First-principles data

| Formula | Symmetry | Case | Functional | Remark | Result | expt. |
|---|---|---|---|---|---|---|
| Cu5Co3 | P-6m2, No. 187 | P = 8 GPa | PBE | - | volume 12.0 Å³ per atom | - |
| CuSnO2 | P4mm, No. 99 | - | vdW-DF-cx | doubtful: it relaxed to a cell whose proportions differ from the given one's by over 8% | volume 14.4 Å³ per atom | - |
| Hg3S2Se | P3m1 | - | MACE-MPA-0 (machine-learned potential) | - | lowest optical phonon at the zone centre (negative if imaginary) 15.76 cm⁻¹ | - |
| GeTiO4 | P6_3, No. 173 | lattice parameters set to GeSiO4 values | PBE | - | calculated band gap 4.27 eV | - |
| Mg2ZnCdO4 | P-4m2 | +2% uniaxial strain along [110] | RPBE | - | volume 13.8 Å³ per atom | - |
| CdCl2 | R-3m, No. 166 | - | LDA | - | calculated smallest direct gap 3.356 eV | band gap 6.4 eV (single crystal, near-normal-incidence reflectance) |
| CsKAgInCl6 | P4_2/mmc, No. 131 | - | PBE | - | calculated band gap 0.21 eV | - |
| ordered TiS0.5Se1.5 | P3m1, No. 156 | - | LDA | - | density of states within about 0.2 eV of the Fermi level 0.310 states/eV per atom | - |
| HgZn3Se2Te2 | Pmm2, No. 25 | (001) plane strained biaxially by +1% | Stillinger-Weber (force field) | - | volume 27.0 Å³ per atom | - |
| In2Ga3AlN6 | Cm, No. 8 | (100) plane strained biaxially by -1.2% | PBE | - | volume 12.7 Å³ per atom | - |
| ordered AlP0.6As0.4 | Imm2, No. 44 | - | PBE | - | hole mass (harmonic mean over directions) 0.413 m_e | - |
| AgCuCl2 | P4/mmm | - | PBE | doubtful: the gap is so narrow that the bands may be crossed or inverted | calculated band gap 0.04 eV | - |
| Sr2ZrSnO6 | P4/mmm, No. 123 | - | PBEsol | - | volume 13.8 Å³ per atom | - |
| Cu2ScAlO4 | P-3m1, No. 164 | - | GW (G0W0@PBE) | - | calculated band gap 3.15 eV | - |
| Mg3Ru2 | P4132 | - | MS2 | - | density of states within about 0.4 eV of the Fermi level 0.460 states/eV per atom | - |
| ordered Mg0.5Zn0.5O | Cm, No. 8 | (001) plane strained biaxially by -1.5% | HSE06@PBE | - | calculated smallest direct gap 3.755 eV | Mg0.5Zn0.5O (alloy, P63mc): band gap 4.5 eV (film) |
| Cd4Zn2S3Se3 | P3m1, No. 156 | - | HSE06@PBE | - | calculated band gap 1.62 eV | - |
| ordered WSe0.5Te1.5 | - | sheet, in-plane uniaxial ε = +3%, ⊥ shortest lattice translation | PBE | - | calculated smallest direct gap 1.029 eV | - |
| Co2PdFe | P2_1/m, No. 11 | - | MACE-MPA-0 (machine-learned potential) | - | lowest optical phonon at the zone centre (negative if imaginary) 90.02 cm⁻¹ | - |
| Ni3N4 | Fd-3m, No. 227 | - | PBEsol | - | bulk modulus 271 GPa | - |
| LiIrAl2 | Fm-3m, No. 225 | - | PBEsol | - | volume 13.5 Å³ per atom | volume 13.54 Å³/atom (diffraction) |
| WGeSi | Fdd2 | - | MACE-MPA-0 (machine-learned potential) | - | energy of formation -0.07 eV per atom | - |
| CdS5 | Pmn2_1, No. 31 | - | PBE+D3(BJ) | - | energy of formation -0.07 eV per atom | - |
| rock-salt NaCl | Fm-3m | - | LDA | - | hole mass (harmonic mean over directions) 1.159 m_e | - |